Simulation summary

Crystal & Space group & System & Theory & Remark & Result & measured \\
\hline
cubic MgTiPd2 & Fm-3m, No. 225 & - & HSE06 & - & density of states N(E) averaged over approximately EF ± 0.2 eV 0.558 states/eV per atom; mean carrier speed at the Fermi energy 5.803 10⁵ m/s; G_Hill 37.57 GPa; modulus of elasticity (Hill average) 103.2 GPa; elastic stiffness coefficient c11 160.7 GPa; elastic stiffness coefficient c12 124.4 GPa & - \\
tetragonal NbRuMo2 & P4/mmm, No. 123 & - & r²SCAN & - & volume per atom 15.7 A^3/atom & - \\
ZrNbCN & P4/mmm & - & SCAN+rVV10 & - & E_form -1.30 eV per atom & - \\
tetragonal NaCuC2 & P4/mmm, No. 123 & -1% isotropic strain within the (110) plane & PET-OMAD-S (machine-learned potential) & - & volume per atom 16.7 A^3/atom & - \\
thortveitite-type Sc2Si2O7 & - & +1.2% isotropic strain within the (001) plane & r²SCAN & - & static εr 10.1 & - \\
orthorhombic Ba4SbCl5 & Immm, No. 71 & - & DD-PBE0 & - & calculated smallest valence-to-conduction band gap at the same k-point 2.741 eV & - \\
trigonal Li4Se3S & P3m1, No. 156 & applied [0001]–[11-20] shear of +1.8% & MACE-MPA-0 (machine-learned potential) & without LO-TO splitting & highest Γ-point phonon frequency 312 cm-1 & - \\
rhombohedral InAl5N4As2 & R3, No. 146 & - & rev-vdW-DF2 & doubtful: it includes the strain energy of another functional's geometry & E_form -0.75 eV per atom & - \\
MgSi2O5 & Cmcm & on the lattice of MgTi2O5 & DD-RSH-CAM+SOC & - & calculated bandgap energy 6.33 eV & - \\
monoclinic Ca2CdIBr5 & Cm, No. 8 & -1.2% strain applied along the [010] axis & HSE06+D3(BJ) & - & minimum optical phonon frequency ω_min at the Γ point (imaginary modes negative) 31.01 cm-1 & - \\
tetragonal CsZn4BiAs2 & P4/mmm, No. 123 & -2% strain applied along the [001] axis & r²SCAN & - & a-axis length 4.284 Å; c-axis length 10.93 Å; density ρ 6.233 g/cc; mean nearest-neighbour distance 2.717 Å; minimum first-shell coordination distance d_min of As 2.518 Å; distance from As to its farthest first-shell neighbor 2.518 Å & - \\
cubic TiAl3 & - & +1% strain applied along the [110] axis & HSE06 & - & minimum optical phonon frequency ω_min at the Γ point (imaginary modes negative) 263.0 cm-1 & - \\
rhombohedral Hg2Zn2SSe3 & R3m, No. 160 & - & MACE-MPA-0 (machine-learned potential) & - & volume per atom 26.2 A^3/atom & - \\
Lu2AsO2 & I4/mmm & - & LDA & - & volume per atom 16.1 A^3/atom & - \\
hexagonal NbNi3 & P63/mmc, No. 194 & - & MACE-MPA-0 (machine-learned potential) & without LO-TO splitting & highest Γ-point phonon frequency 252 cm-1 & - \\
CsCl-type CsI & Pm-3m & at 2 GPa & PET-OMAD-S (machine-learned potential) & - & volume per atom 40.4 A^3/atom & CsI (Pm-3m) at ambient pressure: volume = 47.62 Å³/atom (diffraction) \\
Ga4AlBSb6 & P3m1 & - & PET-MAD-S 1.6 (machine-learned potential) & without LO-TO splitting & highest Γ-point phonon frequency 538 cm-1 & - \\
rhombohedral Sc2C & R-3m, No. 166 & - & LDA (VWN) & - & density of states N(E) averaged over approximately EF ± 0.4 eV 0.799 states/eV per atom & - \\
monoclinic PdSe2 & P21/c, No. 14 & -2% isotropic strain within the (001) plane & LDA & - & volume per atom 19.5 A^3/atom & unstrained PdSe2 (Pbca): volume = 21.20 Å³/atom (diffraction) \\
monoclinic FeB2O4 & C2/c, No. 15 & - & SCAN & not the ground state & max. atomic spin moment ms 3.688 μB & - \\
YPdCu4 & R3m & - & r²SCAN & without LO-TO splitting & highest Γ-point phonon frequency 306 cm-1 & - \\
hexagonal NaICl2 & P63/mmc, No. 194 & - & HSE06 & - & density ρ 2.766 g/cc; mean nearest-neighbour distance 2.639 Å; a-axis length 4.443 Å; c-axis length 15.51 Å; mean Na-site bond distance (CN = 6) 2.885 Å & - \\
orthorhombic Ca2MgPd2 & Immm, No. 71 & +0.8% isotropic strain within the (001) plane & HSEsol & - & density of states N(E) averaged over approximately EF ± 0.2 eV 0.348 states/eV per atom; strain energy per atom 0.924 meV per atom; average in-plane stress (tensile positive) 0.888 GPa & - \\
monoclinic Be2F3I & Cm, No. 8 & - & r²SCAN+rVV10 & - & volume per atom 18.8 A^3/atom & - \\
tetragonal ZrTiCo2Cu2In2 & P-4m2, No. 115 & +1.6% isotropic strain within the (110) plane & PBEsol & - & volume per atom 14.9 A^3/atom & - \\
tetragonal HfTiO4 & I41md, No. 109 & - & PBEsol & - & calculated bandgap energy 2.41 eV & HfTiO4 (orthorhombic, Pbcn): optical gap = 3.42 eV (film, annealed, indirect allowed transition, XPS Hf:Ti 0.38:0.62, optical absorption) \\
Ti4Fe & I4/m & - & EAM (force field) & - & minimum optical phonon frequency ω_min at the Γ point (imaginary modes negative) 140.0 cm-1 & - \\
Hf4CN3 & P-3m1 & - & r²SCAN & - & density of states N(E) averaged over approximately EF ± 0.2 eV 0.223 states/eV per atom & - \\
orthorhombic Ti2Nb2SeS & Imma, No. 74 & - & HSE06+D3(BJ) & - & E_form -1.01 eV per atom & - \\
monoclinic Ba2Ga4Se3STe4 & Pm, No. 6 & - & PBEsol+D3(BJ) & - & mh* (harmonic average over directions) 0.638 mₑ & - \\
monoclinic CdSn2ZnO4 & Pm, No. 6 & - & PBEsol & doubtful & static εr 19.5 & - \\
monoclinic La2Rh2Ag & P2/m, No. 10 & -1.2% isotropic strain within the (001) plane & HSE06 & - & volume per atom 23.4 A^3/atom & - \\